First-principles data

Formula	Symmetry	Case	Theory	Result	expt.
TiSeTe	P-6m2	-1.5% equibiaxial strain in (0001)	rev-vdW-DF2	cell length a 3.528 Å; cell length c 13.35 Å; crystallographic density Dx 5.870 g/cm³; average distance from each atom to its closest neighbor 2.676 Å; smallest first-neighbour distance of titanium 2.590 Å; largest Ti–ligand distance in the first coordination shell 2.763 Å	unstrained TiSeTe (CdI2 type, P-3m1): density = 5.79 g/cm³ (X-ray diffraction)
K2TaCl6	Fm-3m	-	LDA	cell length a 9.500 Å; crystallographic density Dx 3.655 g/cm³; average distance from each atom to its closest neighbor 2.593 Å	a = 9.979 Å (cubic K2PtCl6-type, 300 K, powder XRD); K2TaCl6 (phase not stated): density = 3.017 g/cm³
AlB3N4	Imm2	-	PBE+D3(BJ)	cell length a 2.639 Å; b-axis lattice constant 12.72 Å; cell length c 4.708 Å; crystallographic density Dx 2.425 g/cm³; average distance from each atom to its closest neighbor 1.500 Å	-
Tl3VSe4	I-43m	-	GGA-PBE	cell length a 7.905 Å; crystallographic density Dx 6.587 g/cm³; average distance from each atom to its closest neighbor 2.645 Å	-
Li6CS	P-6m2	-	GGA-PBE	cell length a 3.993 Å; cell length c 7.219 Å; crystallographic density Dx 1.428 g/cm³; average distance from each atom to its closest neighbor 2.173 Å; smallest first-neighbour distance of sulfur 2.305 Å; largest S–ligand distance in the first coordination shell 2.770 Å	-
rhodochrosite (MnCO3)	R-3c	uniaxial strain ε = +0.5% along [11-20]	GGA-PBEsol	cell length a 4.746 Å; cell length c 15.37 Å; crystallographic density Dx 3.808 g/cm³; average distance from each atom to its closest neighbor 1.467 Å; smallest first-neighbour distance of manganese 2.163 Å; largest Mn–ligand distance in the first coordination shell 2.172 Å	unstrained MnCO3 (R-3c): density = 3.65 g/cm³ (single crystal, artificial crystals); unstrained MnCO3 (rhodochrosite, R-3c): a = 4.78, c = 15.67 Å
AlInN2	Cm	+0.75% equibiaxial strain in (001)	r²SCAN	cell length a 12.21 Å; b-axis lattice constant 3.328 Å; cell length c 5.767 Å; crystallographic density Dx 5.455 g/cm³; average distance from each atom to its closest neighbor 1.963 Å; smallest first-neighbour distance of indium 2.106 Å	-
ZrNb2MoN4	P-3m1	-2% biaxial strain in the (11-20) plane	GGA-PBEsol	cell length a 2.897 Å; cell length c 11.36 Å; crystallographic density Dx 8.467 g/cm³; average distance from each atom to its closest neighbor 2.180 Å; smallest first-neighbour distance of zirconium 2.270 Å; largest Zr–ligand distance in the first coordination shell 2.277 Å	-
wurtzite GaSb	P63mc	-0.5% biaxial strain in the (0001) plane	GGA-PBEsol	cell length a 4.286 Å; cell length c 7.111 Å; crystallographic density Dx 5.622 g/cm³; average distance from each atom to its closest neighbor 2.634 Å; smallest first-neighbour distance of gallium 2.634 Å; largest Ga–ligand distance in the first coordination shell 2.653 Å	unstrained GaSb (F-43m): density = 5.61 g/cm³ (300 K)
NaLiTi4O8	F-43m	-	GGA-PBE	cell length a 8.590 Å; crystallographic density Dx 3.661 g/cm³; average distance from each atom to its closest neighbor 2.027 Å	-
Ga2AlP3	P3m1	uniaxial strain ε = +2% along [0001]	GGA-PBEsol	cell length a 3.838 Å; cell length c 9.624 Å; crystallographic density Dx 3.507 g/cm³; average distance from each atom to its closest neighbor 2.363 Å; smallest first-neighbour distance of aluminum 2.365 Å; largest Al–ligand distance in the first coordination shell 2.395 Å	-
Ga2InAl2N5	R3m	+2% equibiaxial strain in (0001)	LDA	cell length a 3.034 Å; cell length c 36.44 Å; crystallographic density Dx 6.486 g/cm³; average distance from each atom to its closest neighbor 2.105 Å; smallest first-neighbour distance of indium 2.258 Å; largest In–ligand distance in the first coordination shell 2.266 Å	-
wurtzite GaN	P63mc	+1% uniaxial strain along [0001]	GGA-PBEsol	cell length a 3.176 Å; cell length c 5.235 Å; crystallographic density Dx 6.082 g/cm³; average distance from each atom to its closest neighbor 1.947 Å; smallest first-neighbour distance of gallium 1.947 Å; largest Ga–ligand distance in the first coordination shell 1.962 Å	unstrained GaN (P63mc): density = 6.095 g/cm³; unstrained GaN (hexagonal, P63mc): a = 3.189, c = 5.182 Å (300 K)
TiMoN2	P63/mmc	-	GGA-PBE	cell length a 2.861 Å; cell length c 11.18 Å; crystallographic density Dx 7.200 g/cm³; average distance from each atom to its closest neighbor 2.155 Å	-
In4Al3P3As4	R3m	-1% equibiaxial strain in (0001)	GGA-PBEsol	cell length a 4.076 Å; cell length c 71.03 Å; crystallographic density Dx 4.547 g/cm³; average distance from each atom to its closest neighbor 2.460 Å; smallest first-neighbour distance of arsenic 2.479 Å; largest As–ligand distance in the first coordination shell 2.631 Å	-
GeSi3O8	C2/m	-1% biaxial strain in the (100) plane	GGA-PBEsol	cell length a 8.572 Å; b-axis lattice constant 5.419 Å; cell length c 4.213 Å; crystallographic density Dx 4.835 g/cm³; average distance from each atom to its closest neighbor 1.770 Å; smallest first-neighbour distance of oxygen 1.755 Å	-
chalcopyrite CuInSe2	I-42d	uniaxial strain ε = +3% along [110]	GGA-PBE	cell length a 5.961 Å; cell length c 11.58 Å; crystallographic density Dx 5.433 g/cm³; average distance from each atom to its closest neighbor 2.503 Å; smallest first-neighbour distance of copper 2.453 Å; largest Cu–ligand distance in the first coordination shell 2.467 Å	unstrained CuInSe2 (chalcopyrite, I-42d): a = 5.79, c = 11.62 Å, density = 5.77 g/cm³
Sr2TiSnO6	P4mm	+0.75% equibiaxial strain in (001)	LDA	cell length a 5.596 Å; cell length c 3.949 Å; crystallographic density Dx 5.878 g/cm³; average distance from each atom to its closest neighbor 2.084 Å; smallest first-neighbour distance of tin 1.969 Å; largest Sn–ligand distance in the first coordination shell 2.025 Å	-
CuAu-ordered Ga2PAs	-	-	GGA-PBEsol	cell length a 3.920 Å; cell length c 5.550 Å; crystallographic density Dx 4.776 g/cm³; average distance from each atom to its closest neighbor 2.387 Å	-
GeSi2N4	Imma	-1.6% equibiaxial strain in (001)	GGA-PBE	cell length a 5.532 Å; b-axis lattice constant 5.552 Å; cell length c 8.060 Å; crystallographic density Dx 4.959 g/cm³; average distance from each atom to its closest neighbor 1.825 Å; smallest first-neighbour distance of nitrogen 1.776 Å	-
Co2Pt2PdNi	C2/m	-1% biaxial strain in the (001) plane	GGA-PBE	cell length a 8.201 Å; b-axis lattice constant 3.776 Å; cell length c 5.336 Å; crystallographic density Dx 14.08 g/cm³; average distance from each atom to its closest neighbor 2.616 Å; smallest first-neighbour distance of platinum 2.619 Å	-
Nb3W3Zn4	Amm2	-1.2% equibiaxial strain in (010)	GGA-PBE	cell length a 3.390 Å; b-axis lattice constant 9.675 Å; cell length c 9.472 Å; crystallographic density Dx 11.67 g/cm³; average distance from each atom to its closest neighbor 2.489 Å; smallest first-neighbour distance of niobium 2.538 Å	-
HfN	P63/mmc	-0.5% biaxial strain in the (0001) plane	GGA-PBEsol	cell length a 3.115 Å; cell length c 5.413 Å; crystallographic density Dx 14.05 g/cm³; average distance from each atom to its closest neighbor 2.251 Å; smallest first-neighbour distance of hafnium 2.251 Å; largest Hf–ligand distance in the first coordination shell 2.251 Å	unstrained HfN (NaCl type, Fm-3m): density = 13.8 g/cm³ (X-ray density)
ZrTiMo2Si4	Pmm2	-2% uniaxial strain along [001]	r²SCAN	cell length a 3.046 Å; b-axis lattice constant 7.938 Å; cell length c 5.173 Å; crystallographic density Dx 5.886 g/cm³; average distance from each atom to its closest neighbor 2.577 Å; smallest first-neighbour distance of molybdenum 2.507 Å	-